- Bi2 O2 Te1 (I4/mmm), +1.6% biaxial strain in the (001) plane: MACE-MPA-0 (machine-learned potential) (remark: without LO-TO splitting) maximum zone-center phonon frequency (no LO-TO splitting) 380 cm^-1
- C1 Nb2 Ta1 (P6$_3$/mmc): MACE-MPA-0 (machine-learned potential) (remark: without LO-TO splitting) maximum zone-center phonon frequency (no LO-TO splitting) 522 cm^-1
- Nb3 Ru1 (Fm-3m), at 15 GPa: HSE06 (remark: without LO-TO splitting) maximum zone-center phonon frequency (no LO-TO splitting) 257 cm^-1
- Ge2 Mo1 Si2 W1 (Cm): PBEsol (remark: without LO-TO splitting) maximum zone-center phonon frequency (no LO-TO splitting) 398 cm^-1
- Hf3SSe4Te (P3m1): r2SCAN+D3(BJ) (remark: without LO-TO splitting) maximum zone-center phonon frequency (no LO-TO splitting) 299 cm^-1
- Ta3Cu2 (I4/mmm): EAM (force field) (remark: without LO-TO splitting) maximum zone-center phonon frequency (no LO-TO splitting) 194 cm^-1
- Al3 In3 N1 P5 (P3m1): PBEsol (remark: without LO-TO splitting) maximum zone-center phonon frequency (no LO-TO splitting) 511 cm^-1
- hcp Ni (P63/mmc), +3% shear strain between [1-100] and [11-20]: HSE12 (remark: without LO-TO splitting) maximum zone-center phonon frequency (no LO-TO splitting) 251 cm^-1
- AuBiS2 (R-3m), +1.5% biaxial strain in the (0001) plane, other dimensions held: PET-OMat-S (machine-learned potential) (remark: without LO-TO splitting) maximum zone-center phonon frequency (no LO-TO splitting) 362 cm^-1
- Al3 As2 B1 N2 (P3m1): HSE06 (remark: without LO-TO splitting) maximum zone-center phonon frequency (no LO-TO splitting) 795 cm^-1
- Li1 Na1 S4 Ta2 (P-3m1), -0.5% biaxial strain in the (0001) plane: LDA+SOC (remark: without LO-TO splitting) maximum zone-center phonon frequency (no LO-TO splitting) 440 cm^-1
- In1 K2 Li1 Se1 Te1 (I2$_1$2$_1$2$_1$), on the lattice of K2NaLiTeSe: PBEsol (remark: without LO-TO splitting) maximum zone-center phonon frequency (no LO-TO splitting) 305 cm^-1
- monoclinic CaC$_2$-II: r²SCAN (remark: without LO-TO splitting) maximum zone-center phonon frequency (no LO-TO splitting) 1924 cm^-1; vs observed: highest zone-centre phonon = 1874 cm⁻¹ (powder, Raman)
- C2 Nb3 P2 V1 (P3m1): r²SCAN (remark: without LO-TO splitting) maximum zone-center phonon frequency (no LO-TO splitting) 610 cm^-1
- As3 Au4 P1 Sr4 (Imm2), -1% biaxial strain in the (001) plane: PBEsol (remark: without LO-TO splitting) maximum zone-center phonon frequency (no LO-TO splitting) 308 cm^-1
- Fe2Co (P-3m1), +3% biaxial strain in the (0001) plane, other dimensions held: PET-OMat-S (machine-learned potential) (remark: without LO-TO splitting) maximum zone-center phonon frequency (no LO-TO splitting) 258 cm^-1
- Ag1 In2 (Fm-3m): BEEF-vdW (remark: without LO-TO splitting) maximum zone-center phonon frequency (no LO-TO splitting) 110 cm^-1
- C1 Hf3 N3 Ti1 (P4/mmm): PBEsol (remark: without LO-TO splitting) maximum zone-center phonon frequency (no LO-TO splitting) 714 cm^-1
- Ca3 Ga2 O6 (I4/mmm), at 6 GPa: r²SCAN (remark: without LO-TO splitting) maximum zone-center phonon frequency (no LO-TO splitting) 733 cm^-1
- La3AlO (Pm-3m): MACE-MPA-0 (machine-learned potential) (remark: without LO-TO splitting) maximum zone-center phonon frequency (no LO-TO splitting) 270 cm^-1
- B1 Ni2 (I4/mcm), -1.2% uniaxial strain along [001]: HISS (remark: without LO-TO splitting) maximum zone-center phonon frequency (no LO-TO splitting) 467 cm^-1
- Pt2 V1 (Cmcm): MACE-MPA-0 (machine-learned potential) (remark: without LO-TO splitting) maximum zone-center phonon frequency (no LO-TO splitting) 198 cm^-1
- H6 In1 Li1 Ru1 (P312): r2SCAN+D3(BJ)-ATM (remark: without LO-TO splitting) maximum zone-center phonon frequency (no LO-TO splitting) 1942 cm^-1
- Nb2 Se3 Te1 (P3m1): rVV10 (remark: without LO-TO splitting) maximum zone-center phonon frequency (no LO-TO splitting) 273 cm^-1